| Formula | Space group | System | measured | Method | Remark | Result |
|---|---|---|---|---|---|---|
| intermetallic KCoNiIn9 | P-6m2 | biaxial ε∥ = +2.4%, (10-10) plane | - | GGA-PBEsol | doubtful: the k-mesh, or the interpolation on it, may be too coarse | density of electronic states g(E) within roughly 0.4 eV on either side of the Fermi level 0.350 states/eV per atom |
| indium gallium sulfide (In5GaS6) | - | 2D slab | - | HSE06@PBE | doubtful | EA 4.12 eV |
| titanium dioxide (TiO2) | Fm-3m | in the unit cell of ZrO2 | unstrained TiO2 (anatase, I41/amd): hole mass = 0.8 m_e (298 K) | WC | - | directionally averaged hole effective mass (harmonic mean) 0.569 m₀ |
| Ta2W2MoN5 | P3m1 | - | - | GGA-PBEsol | doubtful: the k-mesh, or the interpolation on it, may be too coarse | density of electronic states g(E) within roughly 0.2 eV on either side of the Fermi level 0.389 states/eV per atom |
| gallium aluminum nitride (Ga2AlN3) | P6_3mc | - | - | GGA-PBE | doubtful: it includes the strain energy of another functional's geometry | total energy with respect to the P3m1 configuration with 17% unlike-atom pairs 0.982 meV per atom |
| intermetallic CdAl3 | P-6m2 | - | - | DFT-LDA | - | elastic modulus C44 28.23 GPa; Poisson's ratio (Voigt–Reuss–Hill average) 0.360; polycrystalline longitudinal sound velocity 4.875 km/s; shear sound speed (polycrystalline) 2.282 km/s; Debye temperature ΘD from the average sound velocity 296.9 K |
| ruthenium cobalt palladium silicide (RuCoPd2Si8) | P4mm | - | - | PW91 | - | density of electronic states g(E) within roughly 0.4 eV on either side of the Fermi level 0.296 states/eV per atom |
| MoRu2 | Fd-3m | - | - | r2SCAN meta-GGA | - | density of electronic states g(E) within roughly 0.2 eV on either side of the Fermi level 1.317 states/eV per atom |
| GaAlPSb | P3m1 | - | - | PET-OMat-S (machine-learned potential) | without LO-TO splitting | top zone-centre optical mode 365 cm^-1 |
| platinum diselenide (PtSe2) | - | 2D slab, +0.5% in-plane uniaxial strain perpendicular to the shortest lattice vector | - | HSEsol | - | theoretical energy gap 1.89 eV |
| GeGa2Te4 | I-4m2 | - | - | MACE-MPA-0 (machine-learned potential) | - | lowest Γ-point phonon frequency excluding acoustic modes (imaginary reported as negative) -61.35 cm^-1 |
| zinc-blende HgSe | F-43m | - | shear modulus = 14.8 GPa (isotropic average of measured elastic constants), C11 = 59.5 GPa (300 K, 10 MHz ultrasonic pulse-echo), C12 = 51.05 GPa (0 K, 10 MHz ultrasonic pulse-echo), C44 = 22.01 GPa (300 K, 10 MHz ultrasonic pulse-echo) | PBE+D3 | - | G_VRH 11.37 GPa; Hill-averaged Young's modulus 31.63 GPa; elastic modulus C11 55.70 GPa; elastic modulus C12 44.60 GPa; elastic modulus C44 18.30 GPa |